First-principles data

At the optB88-vdW level, platinum monoboride (PtB) (I4_1/amd, no. 141) shows a volume per atom of 11.3 Å^3/atom. In experiments on PtB (P63/mmc), the volume is 9.91 Å³/atom (diffraction). At the r²SCAN level, In4Pt (Pm-3m, no. 221) shows an average DOS within approximately ±0.2 eV of the Fermi level of 0.525 states/eV per atom, a Drude ħω_p (rms average over x, y and z) of 5.837 eV and a product of resistivity and electron mean free path, averaged over directions of 12.61 10⁻¹⁶ Ω m². At the r²SCAN level, CMoN5Ta5 (P3m1, no. 156) shows an e-ph resistivity at 300 K (I ∥ ab) of 36.13 uOhm cm, a phonon-limited resistivity along the c axis at 300 K of 4002 uOhm cm, an electron-phonon coupling parameter of 0.252 and an electronic mean free path at T = 300 K of 4.875 nm. According to MS-PBEl, NV4 (Cmmm, no. 65) has an average DOS within approximately ±0.2 eV of the Fermi level of 0.522 states/eV per atom. According to r²SCAN, CScSeY (P-6m2, no. 187) has an average DOS within approximately ±0.2 eV of the Fermi level of 0.029 states/eV per atom. At the r²SCAN level, W2Ru5Al (Amm2) shows a ρ(300 K) of 52.2 uOhm cm. According to HSE03, InO2Sc (P6_3/mmc, no. 194) has a theoretical direct band gap of 0.901 eV. According to SevenNet-l3i5 (machine-learned potential), ordered Zr3Sn0.5Si0.5 (Pm-3, no. 200) has a volume per atom of 20.9 Å^3/atom. According to LDA, AgCu2Sn2 (P-3m1, no. 164) (remark: doubtful) has an average DOS within approximately ±0.2 eV of the Fermi level of 0.380 states/eV per atom. At the SevenNet-0 (machine-learned potential) level, RbRhO2 (R-3m) shows a volume per atom of 14.4 Å^3/atom. At the r²SCAN level, Ni2Al2Ge (P-3m1) (remark: without LO-TO splitting) shows a highest-frequency Γ mode without LO–TO splitting of 375 cm-1. At the PET-OMAD-S (machine-learned potential) level, NbSi2W (P4mm, no. 99) shows a volume per atom of 14.6 Å^3/atom. According to LDA, titanium monosulphide (TiS) (P6_3/mmc, no. 194) (-0.8% biaxial strain in the (10-10) plane) (remark: doubtful: the average over energy may be far from the value at the Fermi level itself, and can even change the other way) has an average DOS within approximately ±0.2 eV of the Fermi level of 0.579 states/eV per atom. At the TPSS level, C3HfNbTa (P3m1, no. 156) (+1.2% biaxial strain in the (11-20) plane) shows an average DOS within approximately ±0.2 eV of the Fermi level of 0.292 states/eV per atom. According to DD-RSH-CAM, 2-manganese tetraphosphide (P-1, no. 2) has a theoretical direct band gap of 2.049 eV. In the lab, MnP4 (monoclinic 8-layer (8L), C2/c) shows a band gap of 0.28 eV (single crystal, thermal gap, twice the resistivity activation energy, resistivity vs temperature). At the PBEsol level, Si2Ta2Zr (P4/mbm, no. 127) shows an average DOS within approximately ±0.2 eV of the Fermi level of 0.246 states/eV per atom, a GH of 123.5 GPa, a modulus of elasticity (Hill average) of 305.6 GPa, a second-order elastic constant C11 of 377.0 GPa, a second-order elastic constant C12 of 87.83 GPa and a second-order elastic constant C13 of 127.4 GPa.